| Compound | Space group | Case | Method | Remark | Top optical phonon [cm-1] | measured |
|---|---|---|---|---|---|---|
| Pb2Si3CGe4 | R3m | - | PET-MAD-S 1.6 (machine-learned potential) | without LO-TO splitting | 748 | - |
| ZnTe | P6422 | +2.25% biaxial strain in the (0001) plane | DFT (PBE) | without LO-TO splitting | 178 | unstrained ZnTe (zinc blende, F-43m): highest zone-centre phonon = 177 cm⁻¹ (single crystal, 300 K, off-resonance Raman) |
| B2 AuCd | Pm-3m | +0.8% biaxial strain in the (001) plane | DFT (PBEsol) | without LO-TO splitting | 125 | - |
| LaScAl2O6 | I-42m | - | MACE-MPA-0 (machine-learned potential) | without LO-TO splitting | 748 | - |
| Mg3ZnO4 | Pm-3m | +3.6% shear strain between [001] and [110] | DFT (PBE) | without LO-TO splitting | 507 | - |
| rutile germanium oxide | - | ε_[001] = +1%, uniaxial | DFT (PBEsol) | without LO-TO splitting | 816 | unstrained GeO2 (rutile-type, P42/mnm): highest zone-centre phonon = 873 cm⁻¹ (300 K, micro-Raman spectroscopy) |
| Ti6ZnAlC2 | P4/mmm | - | MACE-MPA-0 (machine-learned potential) | without LO-TO splitting | 579 | - |
| SrMg2N2 | P-3m1 | - | DFT (PBE) | without LO-TO splitting | 476 | - |
| B2 RuSc | - | - | DFT-LDA | without LO-TO splitting | 224 | - |
| Mg4CuO5 | R-3m | - | MACE-MPA-0 (machine-learned potential) | without LO-TO splitting | 618 | - |
| alpha-titanium | - | +0.5% equibiaxial strain in (0001) | DFT (PBE) | without LO-TO splitting | 184 | - |
| Pd2NiGe2Si | P-4m2 | - | SevenNet-l3i5 (machine-learned potential) | without LO-TO splitting | 327 | - |